DFT results

r2SCAN+D3(BJ) gives trigonal BaAg$_2$S$_2$ in P$\bar{3}$m1 a volume per atom of 24 Å³ per atom. Experimentally, it has a volume of 23.97 Å³/atom (diffraction). DFT-LDA predicts that trigonal Sn$_3$S$_5$Se in P3m1 has a c$_{33}$ of 33.67 GPa, a c$_{44}$ of 13.33 GPa and a Hill-averaged Poisson ratio of 0.248. HSE06@PBE gives B20 ruthenium monosilicide (remark: doubtful: the step to a band edge, which was taken from another method's bands, may not hold here) a computed band gap E$_g$ of 0.3 eV. Experimentally, it has a band gap of 0.26 eV (electrical transport). TPSS gives Hf2TiNbN4 in Imma (Imma order with 62% unlike pairs) (remark: doubtful: it includes the strain energy of another functional's geometry) a formation energy per atom of -1.6 eV per atom.